Compound	Space group	System	Theory	Remark	Result	experiment
TiGaF6	R-3	neutral Ti vacancy, 32-atom cell	HSE06	-	net spin moment of the cell 0.000 μB; largest spin moment on one atom 0.000 μB	-
ordered In₀.₅Ga₀.₁₂₅Al₀.₃₇₅P	Pm	neutral vacancy on the In sublattice (V(In)) (site 4 of 4), 32 atoms per supercell, pure elements as reference	MACE-MPA-0 (machine-learned potential)	-	formation energy 2.47 eV	-
Ti2V2CrC5	R3m	neutral V-on-Cr antisite, 40-atom cell, from the pure elements	r2SCAN	doubtful	formation energy -1.33 eV	-
SrRhGeSi2	I4mm	neutral Ge vacancy, 25-atom cell, from the pure elements	PBEsol	-	formation energy 1.96 eV	-
Li₂KF₃	I4/mmm	(100) face, 3.8-Å-thick slab	N12-SX	-	calculated smallest direct gap 7.532 eV	-
Cu₂NiCo	P6̄m2	(112̄0) face, 6.2-Å-thick slab	HISS	doubtful: it includes the strain energy of another functional's geometry	surface energy 0.92 J/m2	-
Sc6SbSe5	C2/m	(010) surface, 17.4 Å film	HSE06	-	density of states within about 0.2 eV of the Fermi level 0.389 states/eV per atom	-
RhRuZr₄	P4/mmm	-	r2SCAN	-	lattice constant a 3.296 Å; lattice constant c 10.57 Å	-
GeI₂	R3̄m	Te substituting for I (Te(I)) (site 2 of 3), Te doping level: 16.7%	HSE06	doubtful: the moment doesn't fit the electron count, so bands are partly filled on this k-mesh	calculated widest gap near the Fermi level 1.211 eV; calculated gap between filled and empty levels 0.000 eV; net spin moment of the cell 0.625 μB; largest spin moment on one atom 0.218 μB	undoped GeI2 (P-3m1): band gap 2.59 eV (optical measurement)
MoHf₂Si₂	P4/mbm	-	OFR2	-	volume 16.4 Å³/atom	-
SnKH	Ama2	(100) face, 11.7-Å-thick slab	r2SCAN	-	surface energy 0.45 J/m2	-
Sn₃Ge₄C	P3m1	neutral vacancy on the Sn sublattice (V(Sn)) (site 1 of 3), periodic cell with 32 atoms	r2SCAN	-	mean outward shift of the defect site's first shell of neighbours -0.340 Å; largest shift of a host atom 0.534 Å	-
4H-Ge	-	substitutional Re (Re(Ge)) (site 2 of 2), 1-in-32 replacement	r2SCAN	doubtful: two programs disagree under PBEsol	change in volume per atom 0.107 %	-
ordered In₀.₇₅Ga₀.₂₅As	P3m1	(112̄0) face, 10.5-Å-thick slab	MVS	-	ionization energy 5.61 eV	-
PtCe	Cmcm	-	PBEsol	-	density of states within about 0.2 eV of the Fermi level 3.065 states/eV per atom; mean Fermi velocity 1.268 10⁵ m/s; spin polarisation near the Fermi level 46.56 %; largest spin moment on one atom 0.343 μB	-
CoNi2AuN	P2/m	-	r2SCAN	-	density of states within about 0.4 eV of the Fermi level 0.701 states/eV per atom; spin polarisation near the Fermi level -50.75 %; largest spin moment on one atom 1.823 μB	-